First-principles data

Ba$_3$GaN$_3$ (space group P6$_3$/m, #176) / HSE06 / calculated VBM–CBM gap: 1.17 eV
PdZnZr$_6$ (space group Pm$\bar{3}$, #200) / r2SCAN / calculated VBM–CBM gap: 0.00 eV
Ag$_2$SiO$_3$ (silver metasilicate) (space group P2$_1$2$_1$2$_1$, #19) / DD-r2SCANH with spin-orbit coupling / calculated VBM–CBM gap: 2.83 eV
O$_8$SnZr$_3$ (space group P$\bar{4}$3m, #215) / an optimally tuned hybrid with spin-orbit coupling / calculated VBM–CBM gap: 6.23 eV
monoclinic indium orthoniobate / DD-r2SCANH with spin-orbit coupling / calculated VBM–CBM gap: 5.55 eV
Al$_{10}$GeMgN$_{12}$ (space group P$\bar{4}$2m, #111) / HSE06 / calculated VBM–CBM gap: 4.53 eV
AsGaSZn (space group R3m, #160) / G0W0 with spin-orbit coupling / calculated VBM–CBM gap: 2.05 eV
Li3Zn3ScTi5O16 (space group P21) / HSE06 / calculated VBM–CBM gap: 4.83 eV
Dy2O2S (space group P-3m1) / DD-r2SCANH (remark: 4f levels left out) / calculated VBM–CBM gap: 4.75 eV
gamma-In2Se3 (space group P61) / HSE06 / calculated VBM–CBM gap: 1.96 eV; vs expt.: band gap 1.81 eV (γ)
Hg$_3$O$_6$W (space group P$\bar{1}$, #2) / HSE06 / calculated VBM–CBM gap: 2.32 eV
GeNaSbTe$_3$ (space group P3m1, #156) / HSE06 / calculated VBM–CBM gap: 1.15 eV
InO$_6$Sr$_2$Ta (space group I4/m, #87) / HSE06 / calculated VBM–CBM gap: 5.92 eV; vs expt.: InO6Sr2Ta (P21/c): band gap 3.84 eV (powder, diffuse reflectance)
KLiSi2O5 (space group P21) / HSE06 with spin-orbit coupling / calculated VBM–CBM gap: 6.64 eV
CaO$_{11}$Ta$_4$ (space group P6$_3$22, #182) / HSE06 / calculated VBM–CBM gap: 5.18 eV; vs expt.: band gap 4.5 eV (optical transmission)
Ag$_2$CdS$_3$SiTe (space group Cm, #8) / HSE06 / calculated VBM–CBM gap: 1.50 eV
N$_3$ReSr (space group Pbcm, #57) / G0W0 with spin-orbit coupling / calculated VBM–CBM gap: 2.50 eV
GaVO$_4$ (gallium orthovanadate) (space group Cmcm, #63) / HSE06 / calculated VBM–CBM gap: 4.76 eV
Sb$_2$Se$_2$Te (space group R3m, #160) / HSE06 / calculated VBM–CBM gap: 0.65 eV
elpasolite K2NaScF6 (space group Fm-3m, #225) / HSE06 / calculated VBM–CBM gap: 9.20 eV
N$_2$WY (space group P$\bar{1}$, #2) / r2SCAN / calculated VBM–CBM gap: 0.00 eV
AsGePZn (space group I2$_1$2$_1$2$_1$, #24) / G0W0 with spin-orbit coupling / calculated VBM–CBM gap: 1.68 eV
Ga$_2$SeSi (space group I$\bar{4}$2d, #122) / HSE06 / calculated VBM–CBM gap: 1.75 eV
LiCaAs (space group Pnma) / HSE06 / calculated VBM–CBM gap: 1.80 eV
GaIn$_2$P$_3$ (space group I$\bar{4}$m2, #119) / HSE06 / calculated VBM–CBM gap: 1.59 eV
Al$_8$Fe$_4$La (space group I4/mmm, #139) / r2SCAN / calculated VBM–CBM gap: 0.00 eV
Ag2TeO3 (space group P21/c) / HSE06 / calculated VBM–CBM gap: 3.28 eV
Na2HgSnS4 (space group I-4) / HSE06 / calculated VBM–CBM gap: 2.59 eV
N$_3$PZn$_2$ (space group Cmc2$_1$, #36) / an optimally tuned hybrid with spin-orbit coupling / calculated VBM–CBM gap: 4.66 eV; vs expt.: band gap 3.8 eV (powder, 295 K, diffuse reflectance)
Ag$_2$CdS$_4$Si (space group Pna2$_1$, #33) / HSE06 / calculated VBM–CBM gap: 2.52 eV; vs expt.: Ag2CdS4Si (Pmn21): band gap 2.56 eV (powder, diffuse reflectance)
CaBe2Te3 (space group Imm2) / HSE06 / calculated VBM–CBM gap: 2.35 eV
I-copper tungsten sulfide / r2SCAN+rVV10 / calculated VBM–CBM gap: 1.61 eV; vs expt.: band gap 2.1 eV (powder, diffuse reflectance)